Computed values

## tetragonal SnPd14Mg (space group P4/mmm, no. 123)
r2SCAN results
volume: 15.2 Å³ per atom

## tetragonal Ni4CaP3 (space group P4/mmm, no. 123)
r2SCAN+rVV10 results
volume: 13.0 Å³ per atom

## triclinic V4SrO10 (space group P-1, no. 2)
r2SCAN+rVV10 results
volume: 12.6 Å³ per atom

## orthorhombic Sc2Mo3O12 (scandium(III) molybdate) (space group Pbcn, no. 60)
r2SCAN+U results
volume: 18.2 Å³ per atom

## monoclinic Ga3MgSr2 (space group Cm, no. 8)
r2SCAN results
volume: 25.2 Å³ per atom

## Bi3SbTe6 (space group P21/m)
r2SCAN+D4 results
volume: 36.0 Å³ per atom

## orthorhombic NiTi2B2 (space group Cmmm, no. 65)
r2SCAN results
volume: 10.5 Å³ per atom

## monoclinic MoHf2O6 (space group P2_1/c, no. 14)
r2SCAN+rVV10 results
volume: 11.9 Å³ per atom

## monoclinic FeZnLa2O6 (space group C2/m, no. 12)
r2SCAN results
volume: 12.0 Å³ per atom

## monoclinic Zr4AsTe5 (space group Cm, no. 8)
r2SCAN+rVV10 results
volume: 27.4 Å³ per atom

## tetragonal PdTe (palladium monotelluride) (space group P4_2/m, no. 84)
r2SCAN results
volume: 24.5 Å³ per atom
measured: PdTe (P63/mmc): volume = 21.17 Å³/atom (diffraction)

## orthorhombic SrTa2O6 (strontium metatantalate) (space group Imma, no. 74)
r2SCAN results
volume: 15.9 Å³ per atom
measured: SrTa2O6 (Pnma): volume = 13.12 Å³/atom (diffraction)

## tetragonal Cu2CdSnSe4 (copper cadmium tin selenide) (space group I-42m, no. 121)
LDA results
volume: 23.2 Å³ per atom
measured: volume = 24.26 Å³/atom (diffraction)

## monoclinic IrCs4O4 (space group C2/m, no. 12)
r2SCAN+rVV10 results
volume: 23.9 Å³ per atom

## ZrWO4 (space group I41/amd)
r2SCAN+rVV10 results
volume: 10.4 Å³ per atom

## monoclinic NbTaO4 (space group P2_1, no. 4)
HSE06 results
volume: 11.6 Å³ per atom

## CaRh (space group Cmcm)
r2SCAN results
volume: 20.5 Å³ per atom

## rhombohedral Ir7La2 (space group R-3m, no. 166)
r2SCAN results
volume: 18.3 Å³ per atom

## tetragonal Zn2GeSiP4 (space group I-4, no. 82)
r2SCAN+rVV10 results
volume: 19.2 Å³ per atom

## cubic LaInO3 (lanthanum indium oxide) (space group Pm-3m, no. 221)
r2SCAN results
volume: 14.1 Å³ per atom
measured: LaInO3 (Pnma): volume = 13.97 Å³/atom (295 K, diffraction)

## rhombohedral FeTa8 (space group R-3, no. 148)
r2SCAN results
volume: 17.3 Å³ per atom

## orthorhombic PtLuSi (space group Pnma, no. 62)
r2SCAN results
volume: 17.7 Å³ per atom

## cubic Nb8BC7 (space group Fm-3m, no. 225), treated as non-magnetic
r2SCAN results
volume: 11.4 Å³ per atom

## monoclinic FeHf3Si3 (space group C2/m, no. 12)
r2SCAN results
volume: 16.0 Å³ per atom

## orthorhombic Al2Mg4La (space group Cmmm, no. 65)
r2SCAN results
volume: 23.8 Å³ per atom

## Ca2Nb2O7 (space group Fd-3m)
HSE06 results
volume: 12.8 Å³ per atom
measured: volume = 12.56 Å³/atom (diffraction)

## fergusonite-type neodymium orthotantalate
r2SCAN+rVV10 results
volume: 13.1 Å³ per atom
measured: volume = 13.12 Å³/atom (diffraction)

## orthorhombic GaNb3N (space group Cmcm, no. 63)
r2SCAN results
volume: 14.5 Å³ per atom

## monoclinic Be8Si8Sb15P (space group C2, no. 5)
HSEsol results
volume: 23.3 Å³ per atom

## CeBi2O4Se (space group P4/mmm)
r2SCAN+rVV10 results
volume: 16.5 Å³ per atom

## tetragonal Ti7HfBa8O24 (space group I4mm, no. 107)
r2SCAN+rVV10 results
volume: 13.0 Å³ per atom

## NaBaAlH6 (space group F-43m)
r2SCAN results
volume: 12.6 Å³ per atom